With r²SCAN, we obtain for Nb2Ru3Sn2 (space group R3m) a shear modulus G of 91 GPa and a Young's modulus E of 238 GPa. Measurements on ScNi2Ga (Fm-3m) find a volume of 13.67 Å³/atom (diffraction). With r²SCAN, we obtain for ScNi2Ga (space group Fm-3m) a mean atomic volume of 13 Å3/atom. Calculations on MgZrAg(001) surface (space group P4/nmm, tetragonal) with r²SCAN (remark: on (001), next to Mg) yield an EFS(H2O dissociation, adjacent fragments, r²SCAN) of -1.90 eV. With band alignment in G0W0 (on r²SCAN's bands), we obtain for Sr3Ge2B6O16(011) surface (space group P-1, triclinic) an IP (G0W0, most stable surface) of 9.02 eV and a G0W0 electron affinity of 0.94 eV.